DFT results

We ran DFT-r2SCAN on LiAl2VN4 (Pmn2_1) and found that its volume per atom is 10.7 Å^3/atom.

As measured, GeO2 (P42/mnm) has a volume of 9.21 Å³/atom (diffraction). When alpha-cristobalite GeO2 is calculated with DFT-r2SCAN, the volume per atom is 14.7 Å^3/atom.

When Sr2AgSc2Ge2VO12 (I41/acd) is calculated with DFT-PBEsol, the ρ is 4.89 g/cm3 and the formation energy ΔEcp relative to the most competing phases is 33 meV atom⁻¹.

When the (11-21) face of LaIr3SiB (P-6m2) is calculated with DFT-r2SCAN, the work function φ is 4.11 eV.

When the (10-11) surface of BaPt3Ge2 (P6/mmm) is calculated with DFT-r2SCAN, the work function φ is 3.36 eV.

We ran r2SCAN+U on α-MnSe (Fm-3m) and found that its maximum atomic magnetic moment μ_max is 4.49 μ_B, its volume magnetization μ0M is 0.00 T and its energy by which FM order is favored over the best competing order is -43 meV per magnetic atom.

When LiY3MgAs4 (R3m) (temperature: 300, mass of: Y, mass: 45.0) is calculated with Boltzmann equation in r2SCAN+rVV10, with Y's mass set to 45, the κl,avg (300 K, BTE, r2SCAN, mass of one element modified) is 11.69 W/m·K, the maximum directional κL at 300 K from the r2SCAN phonon Boltzmann transport equation with one element's mass modified is 12.59 W/m·K, the lowest directional κL at 300 K (r2SCAN, phonon BTE, mass of one element altered) is 9.88 W/m·K, the lattice thermal conductivity anisotropy κ_max/κ_min at 300 K with one element's mass changed (BTE, r2SCAN) is 1.27, the direction-averaged κL at 300 K without isotope scattering (r2SCAN phonon BTE, modified atomic mass for one element) is 11.73 W/m·K and the r²SCAN BTE mode-averaged phonon linewidth normalized by frequency at 300 K with mass substitution on one element is 0.70 %.

When NiSi3P4 (Pmn2_1) is calculated with DFT-r2SCAN, the ρ is 3.20 g/cm3, the formation energy ΔEcp relative to the most competing phases is 14 meV atom⁻¹ and the cohesive energy is 4.31 eV atom⁻¹.

We ran Boltzmann equation in PET-MAD, on a structure that the potential relaxed and DFT didn't on YS2 (P2_1/c) (temperature: 300) and found that its average κL at 300 K (MLIP, BTE) is 2.88 W/m·K, its phonon thermal conductivity in the direction of highest conductivity at 300 K from Boltzmann transport calculations with an ML potential is 3.29 W/m·K, its MLIP-BTE phonon thermal conductivity at 300 K, minimised over all directions is 2.55 W/m·K, its anisotropy factor κ_lat(max)/κ_lat(min) at T = 300 K from the BTE with MLIP force constants is 1.29, its orientation-averaged phonon thermal conductivity at 300 K excluding phonon-isotope scattering (BTE with MLIP force constants) is 2.89 W/m·K and its average fractional linewidth Γ/ω at T = 300 K from the phonon BTE with an ML potential is 1.78 %.

We ran r2SCAN+U on FeAlF5 (C2/m) and found that its ρ is 3.58 g/cm3 and its formation energy ΔEcp relative to the most competing phases is 15 meV atom⁻¹.

We ran DFT-HSE06 on Bi3NbO7 (P2_1) and found that its high-frequency relative permittivity is 5.44, its lowest optical phonon frequency at Γ is 51 cm⁻¹ and its maximum phonon frequency ω_max at Γ (with NAC) is 862 cm⁻¹.

When HfSnO4 (Cmmm) (temperature: 300, grain: 20) is calculated with DFT-PBEsol, the phonon thermal conductivity κph in the best heat-conducting direction at 300 K (Boltzmann transport, PBEsol functional) is 40.80 W/m·K, the orientation-averaged κph at 300 K with all elements monoisotopic, from PBEsol Boltzmann transport is 29.28 W/m·K, the 4ph share of the total scattering rate of heat-carrying phonons in a PBEsol phonon BTE calculation at 300 K is 4.2 %, the PBEsol BTE phonon MFP at 50% thermal conductivity accumulation at 300 K is 65.7 nm, the κL along a at 300 K (PBEsol, phonon BTE) is 22.30 W/m·K and the κph,b (300 K, PBEsol BTE) is 23.23 W/m·K.

We ran r2SCAN+rVV10 on In4Sn(PF6)4Cl2 (C2) and found that its ρ is 3.45 g/cm3, its formation energy ΔEcp relative to the most competing phases is 71 meV atom⁻¹ and its cohesive energy is 4.00 eV atom⁻¹.

We ran DFT-r2SCAN on HgAs2 (P4_32_12) (temperature: 300) and found that its κL along the highest-κ direction at 300 K (r2SCAN, BTE) is 1.42 W/m·K, its κL (avg., isotopically pure, 300 K, r2SCAN-BTE) is 1.34 W/m·K, its four-phonon scattering fraction for heat-carrying modes at 300 K from the Boltzmann transport equation with r2SCAN is 13.7 %, its mean free path above which phonons carry half of the heat at 300 K (Boltzmann transport, r²SCAN) is 36.3 nm, its r2SCAN-BTE κl ∥ a at 300 K is 1.29 W/m·K and its phonon thermal conductivity along b at 300 K from r²SCAN Boltzmann transport calculations is 1.29 W/m·K.

When AsP (Cmc2_1) is calculated with r2SCAN+D4, the B0 is 32 GPa.

When Mg2AlN2 (P-3m1) is calculated with r2SCAN+rVV10, the volume per atom is 12.1 Å^3/atom.

We ran r2SCAN+DMFT at 600 K with no U on the anions on Mn2NTe (P4/nmm) (double counting: following, bands: r2scan, kelvin: 600, wavelength: 5000) and found that its paramagnetic gap from the DMFT optics calculation is 0.0 eV, its reflectance at a wavelength of 5000 nm from dynamical mean-field theory is 68 %, its absorption coefficient at a wavelength of 5000 nm from dynamical mean-field theory is 14.0 per μm, its DMFT optical spectral weight below 0.5 eV relative to band theory is 50 %, its α_sol (flat metal surface, DMFT) is 65 % and its visible light transmittance of a 10 nm metal film (DMFT) is 53 %.

We ran DFT-r2SCAN on the (0001) face of LiCuSb (P6_3mc) and found that its surface energy γ is 0.46 J/m².

We ran r2SCAN+U on CaV3O8 (P21/m) and found that its formation energy from the elements is -2.62 eV atom⁻¹.

We ran r2SCAN, an upper bound on wurtzite CdO (P63mc) and found that its potential well depth ΔE of the polar state is -29.6 meV atom⁻¹ and its ferroelectric switching barrier is 34.2 meV atom⁻¹.

When CsBa7Ta4Nb4O24 (P4mm) is calculated with DFT-r2SCAN, the B0 is 187 GPa.

We ran r2SCAN+rVV10 on In4Se2S3 (C2/m) and found that its minimum plasma frequency over polarization directions is 3.08 eV, its middle principal plasma frequency normalised by the highest is 0.77, its fraction of incident solar radiation absorbed by a flat surface is 58 %, its daylight transmittance at a film thickness of 200 nm is 8 %, its plasmonic quality factor −ε1/ε2 at 555 nm is 0.00 and its reflectivity at 555 nm is 19 %.

When Cr4Ti5GeO18 (P-1) is calculated with r2SCAN+U, the ρ is 4.72 g/cm3 and the formation energy ΔEcp relative to the most competing phases is 30 meV atom⁻¹.

When Ge3SiO4Se4 (P-4) is calculated with DFT-r2SCAN, the volume per atom is 20.6 Å^3/atom.